Measurements on ZnS (phase not stated) find an electron affinity of 3.82 eV (300 K). At the HSE06@PBE level, the (10-10) wurtzite ZnS surface (t$_{film}$ = 10.0 Å) shows an electron affinity of 3.49 eV. At the r²SCAN+D3(BJ) level, a sheet of GaTe in R3m (2 layers) shows an electron affinity of 3.85 eV. Experiment gives SnS2 (P-3m1) an electron affinity of 4.16 eV (single crystal, 300 K, slight surface contamination, possible band bending, XPS and IPES). According to PBE+D3(BJ), a sheet of 4H-SnS2 in P63mc (4 layers) (remark: doubtful) has an electron affinity of 5.33 eV. At the DFT (r2SCAN) level, the (111) fluorite-type BaCl$_{2}$ surface (t$_{film}$ = 8.4 Å) shows an electron affinity of 1.30 eV. According to DFT (LDA), the (110) zinc-blende InBi surface (t$_{film}$ = 11.8 Å) has an electron affinity of 4.26 eV. According to PBE+D3(BJ), the (11-20) trigonal Cd$_{2}$STe surface in P3m1 (t$_{film}$ = 8.6 Å) has an electron affinity of 3.76 eV. At the DFT-PBE level, the (11-20) trigonal CdHgSe$_{2}$ surface in P3m1 (t$_{film}$ = 4.3 Å) shows an electron affinity of 3.62 eV. According to DFT-PBE, the (11-20) trigonal Cd$_{2}$Be$_{2}$S$_{3}$Te surface in P3m1 (t$_{film}$ = 7.8 Å) has an electron affinity of 3.72 eV. In the lab, the (100) surface of Ga2O3 (C2/m) shows an electron affinity of 4 eV (single crystal, (100) face, photoemission spectroscopy). At the DFT-PBEsol level, the (100) monoclinic Ga$_{2}$O$_{3}$ surface (t$_{film}$ = 17.9 Å) shows an electron affinity of 4.86 eV. At the DFT-PBEsol level, neutral V$_{W}$ in a sheet of WS$_{2}$ (biaxial strain ε$_{∥}$ = +1.2%, cell size 36 atoms) shows an electron affinity of 5.45 eV. According to DFT-PBEsol, the (010) surface of Mg3Cd2O5 in Immm (6.7 Å film) has an electron affinity of 3.46 eV. At the DFT-PBEsol level, the (110) cubic LiAlF$_{4}$ surface in P-43m (t$_{film}$ = 11.7 Å) shows an electron affinity of 3.23 eV. According to PW91, the (11-20) rhombohedral InGaPSb surface in R3m (t$_{film}$ = 6.3 Å) has an electron affinity of 4.66 eV. According to rev-vdW-DF2, a nanosheet of tetragonal barium tin tetrafluoride (2 layers thick) has an electron affinity of 2.32 eV. According to PBE+D3(BJ), a freestanding sheet of rhombohedral PbSnBr$_{6}$ in R3 (1-layer-thick film) (remark: doubtful) has an electron affinity of 5.16 eV. At the hybrid DFT (HSE06) level, neutral V$_{Te}$ (next to 2 Bi and 1 Sb) in a sheet of BiSbTe$_{3}$ (simulation box of 20 atoms) (remark: doubtful) shows an electron affinity of 4.29 eV.